DFT results

* Ga6P3As2Sb [P3m1, trigonal]: PBE formation energy from the elements -0.30 eV/atom
* ScTiO3 [Pm-3m, cubic], under 4 GPa pressure: PBEsol+SOC DOS near E_F (about ±0.2 eV) 0.500 states/eV per atom
* Ca4ScV2O9 [Fmm2, orthorhombic]: r2SCAN net spin moment 0.00 μ_B/atom
* HfNiSi2 [Pmn21, orthorhombic], (001) biaxial strain, ε = +0.75%: PBEsol average volume per atom 13.9 Å³ per atom
* Ca2FeTaO6 [P4/mmm, tetragonal]: PET-OMat-S (machine-learned potential) average volume per atom 12.6 Å³ per atom
* Gd3AuB4 [Immm]: PBE+U calculated E_CBM − E_VBM over the mesh k-points only (may exceed the true E_g, taken as 0 if below 0.1 eV) 0.00 eV
* Fe3Co4Ni2Ga3 [P-3m1, trigonal]: LDA (remark: doubtful: it includes the strain energy of another functional's geometry) formation energy from the elements -0.17 eV/atom
* Ti2MnFe [P4/mmm, tetragonal]: MACE-MPA-0 (machine-learned potential) bulk modulus 178 GPa
* SnSiO4 [C2, monoclinic]: PET-OMat-S (machine-learned potential) average volume per atom 18.8 Å³ per atom
* WV3P4 [P-3m1, trigonal]: PBEsol crystal density 7.213 g/cc, average nearest-neighbour interatomic distance 2.376 angstrom, a 3.117 angstrom, lattice constant c 12.60 angstrom, ⟨d_NN⟩ (P site, 6-fold coordination) 2.392 angstrom
* PbGe [F-43m]: PET-OMat-S (machine-learned potential) bulk modulus 32 GPa
* BiMnS3 [C2/m, monoclinic], (010) biaxial strain, ε = +0.75%: rev-vdW-DF2 (remark: doubtful) orientationally averaged effective hole mass (harmonic average) 0.865 mₑ
* Co [Fm-3m], no spin: LDA average volume per atom 9.6 Å³ per atom [expt.: Co (Fm-3m): volume 11.17 Å³/atom (diffraction)]
* Sr2PbZrO6 [Fm-3m]: SevenNet-0+D3(BJ) (machine-learned potential) average volume per atom 15.0 Å³ per atom
* V4Sn2O9F2 [C2/m, monoclinic]: PBE+U net spin moment 0.23 μ_B/atom
* Ca3NiReSe7 [I4mm, tetragonal]: r2SCAN DOS near E_F (about ±0.4 eV) 0.536 states/eV per atom